Ge2BiSbTeSe4 in Cm
functional: DFT (PBE)
shortest distance from Ge to its first shell of neighbours: 2.553 Å
longest distance from Ge to its first shell of neighbours: 3.140 Å

rock-salt AlSb in Fm-3m
functional: DFT (PBE)
volume: 23.9 Å³/atom
measured: AlSb (F-43m): volume = 28.86 Å³/atom (diffraction)

hexagonal SbVS4 in P6_3/mmc, #194, in the unit cell of SbVSe4
functional: PBE+D3(BJ)
computed band gap: 0.00 eV

trigonal Sc2InN3 in P-3m1, #164
functional: HSEsol
computed smallest direct gap: 2.595 eV

body-centered cubic niobium, pressure: 9 GPa
functional: DFT (PBEsol)
density of states within about 0.2 eV of the Fermi level: 1.419 states/eV per atom
mean Fermi velocity: 5.946 10⁵ m/s
Drude plasma energy (mean over directions): 9.832 eV
resistivity times mean free path, ρλ (mean over directions): 3.700 10⁻¹⁶ Ω m²
measured: Nb (Im-3m) at ambient pressure: plasma energy = 7.21 eV (from infrared Drude fit, optical), product of resistivity and mean free path = 3.7 10⁻¹⁶ Ω m² (the empirical constant of Goodman and Kuhn)

trigonal NbWSe2Te2 in P3m1, #156
functional: rev-vdW-DF2
density of states within about 0.2 eV of the Fermi level: 0.565 states/eV per atom

monoclinic InGaAl2Sb4 in Pm, #6, -0.5% strain applied along the [001] axis
functional: DFT (PBEsol)
lattice constant a: 7.633 Å
lattice constant b: 4.424 Å
lattice constant c: 7.609 Å
density: 4.966 g/cm³
mean distance to the nearest neighbour: 2.675 Å
shortest distance from Al to its first shell of neighbours: 2.656 Å

monoclinic sodium ferrite (NaFeO2) in C2/m, #12
functional: DFT (PBEsol)
volume: 10.4 Å³/atom
measured: NaFeO2 (Pna21): volume = 13.60 Å³/atom (diffraction)